With LDA (VWN), we obtain for PdPtNi2 (P2/m) a net moment of 0.5 μB per atom.
With PET-OMat-S (machine-learned potential), we obtain for Sc3InAlN5 (R3m) (+2.4% biaxial strain in the (0001) plane) a volume of 12 Å³ per atom.
Calculations on orthorhombic PtSi (Pnma) (at 3 GPa) with DFT-r2SCAN yield a volume of 15 Å³ per atom. Measurements on PtSi (Pnma) at ambient pressure find a volume of 14.79 Å³/atom (diffraction).
Calculations on 2H-SnS2 (P-3m1) (-0.8% biaxial strain in the (0001) plane) with PBE+D3 yield a volume of 23 Å³ per atom.
Calculations on NbZn3 (Pm-3m) (on the lattice of VZn3) with DFT-PBEsol yield an elastic constant C44 of 134.6 GPa, a Poisson's ratio (Hill average) of 0.282, a longitudinal speed of sound in a polycrystal of 6.237 km/s, a transverse speed of sound in a polycrystal of 3.438 km/s and an elastic Debye temperature of 480.9 K.
Calculations on Si2CGe (Pm) (+2.4% uniaxial strain along [001]) with GFN1-xTB (tight binding) yield a density of states within about 0.2 eV of the Fermi level of 0.071 states/eV per atom, an energy relative to the unstrained cell of 4.971 meV/atom and a uniaxial stress, positive in tension of 3.862 GPa.
With DFT-r2SCAN, we obtain for YPd3N2I2 (Cc) a density of states within about 0.4 eV of the Fermi level of 0.358 states/eV per atom.
With DFT-PBE, we obtain for Mg2SiCO6 (R32) an energy of formation of -2.3 eV per atom.
With DFT-PBE, we obtain for calcite-type VBO3 (R-3c) (-0.5% biaxial strain in the (0001) plane) a density of states within about 0.2 eV of the Fermi level of 0.425 states/eV per atom, a spin polarisation near the Fermi level of 100 %, a largest spin moment on one atom of 1.590 μB, an energy relative to the unstrained cell of 0.585 meV/atom and a mean in-plane stress, positive in tension of -2.003 GPa.
Calculations on InGaAl2O6 (R3) (-0.8% biaxial strain in the (0001) plane) with MACE-MPA-0+D3(BJ) (machine-learned potential) yield an energy relative to the unstrained cell of 1.846 meV/atom and a mean in-plane stress, positive in tension of -3.822 GPa.
Calculations on GaP (R-3m) with DFT (LDA) yield a mean electron mass of 0.27 electron masses. As measured, GaP (F-43m) has an electron mass of 0.25 m_e (n-type, cyclotron mass, B along [100], pulsed-field cyclotron resonance).
With r2SCAN+rVV10, we obtain for SnNbS2Se2 (P3m1) a density of states within about 0.2 eV of the Fermi level of 0.392 states/eV per atom.
With DFT-PBEsol, we obtain for MgHgZn2Te4 (Cm) a calculated smallest direct gap of 0.373 eV.
Calculations on Rb2MnO3 (Cmce) with DFT-r2SCAN yield a largest spin moment on one atom of 2.830 μB.
Calculations on Hf2TiN3 (Immm) (+1.6% biaxial strain in the (001) plane) with DFT-PBE yield a volume of 11 Å³ per atom.
Calculations on CoIr2NiAl4 (I4mm) with SevenNet-l3i5 (machine-learned potential) (remark: doubtful: it relaxed to a cell whose proportions differ from the given one's by over 8%) yield a bulk modulus of 208 GPa.
With DFT-PBE, we obtain for Sc3In2Al3N8 (Cm) (+2.25% biaxial strain in the (010) plane) a lattice constant a of 10.03 Å, a lattice constant b of 4.395 Å, a lattice constant c of 9.072 Å, a density of 5.191 g/cm³, a mean distance to the nearest neighbour of 2.109 Å and a shortest distance from In to its first shell of neighbours of 2.211 Å.
Calculations on CdZn5O6 (Cm) with DFT-PBE yield a lattice constant a of 17.45 Å, a lattice constant b of 3.323 Å, a lattice constant c of 5.377 Å, a density of 5.701 g/cm³, a mean distance to the nearest neighbour of 2.010 Å and a β of the conventional cell of 90.29 °.
Calculations on NbW2Ge3Si3 (I4mm) (+2% biaxial strain in the (100) plane) with DFT-r2SCAN yield a density of states within about 0.2 eV of the Fermi level of 0.229 states/eV per atom and a mean in-plane stress, positive in tension of 6.930 GPa.
With DFT-r2SCAN, we obtain for LaRh2Ge2 (I4/mmm) a density of states within about 0.2 eV of the Fermi level of 0.486 states/eV per atom.
With vdW-DF-cx, we obtain for gamma-TiAl a density of states within about 0.2 eV of the Fermi level of 0.905 states/eV per atom and a mean Fermi velocity of 3.655 10⁵ m/s.
Calculations on In2GaAlP4 (Cm) (-1% biaxial strain in the (001) plane) with DFT (LDA) yield a calculated band gap of 1.1 eV. Experiment gives unstrained Al0.25Ga0.25In0.5P (alloy, F-43m) a band gap of 2.25 eV (disordered alloy, at direct-indirect crossover composition).
With MACE-MPA-0 (machine-learned potential), we obtain for HfZrTa2O8 (P-4m2) a lowest optical phonon at the zone centre (negative if imaginary) of -96.42 cm⁻¹.
With PBE+D3(BJ), we obtain for HgFI (P-4m2) a mean electron mass of 0.14 electron masses.
Calculations on Ru3RhCo2Al6 (Cmmm) with DFT-PBEsol yield a density of states within about 0.4 eV of the Fermi level of 0.634 states/eV per atom.
Calculations on ordered MgSe0.75S0.25 (Pm-3m) with GW (G0W0 from PBE) yield a calculated band gap of 3.0 eV.
With DFT-PBEsol, we obtain for Re2WMoO12 (P4mm) (+1.6% biaxial strain in the (001) plane) a calculated band gap of 0.0 eV.
Calculations on Ca2ZrSnO6 (I4/m) with SevenNet-l3i5 (machine-learned potential) yield a lowest optical phonon at the zone centre (negative if imaginary) of -169.9 cm⁻¹.
Calculations on Al8P4Sb3As (R3m) (-4.5% biaxial strain in the (0001) plane, other dimensions held) with DFT-HSE06 (remark: doubtful: it includes the strain energy of another functional's geometry) yield an energy relative to the unstrained cell of 64.14 meV/atom.
Calculations on GeSi3 (R3m) with GFN1-xTB (tight binding) yield an elastic constant C44 of 38.11 GPa.
With rigid-ion Morse (force field), we obtain for MgCoO2 (Pmc21) (-1.5% biaxial strain in the (001) plane) an energy relative to the unstrained cell of 2.392 meV/atom and a mean in-plane stress, positive in tension of -2.207 GPa.
With DFT-r2SCAN, we obtain for Sr2ZrGeO6 (Fm-3m) an energy of formation of -3.1 eV per atom.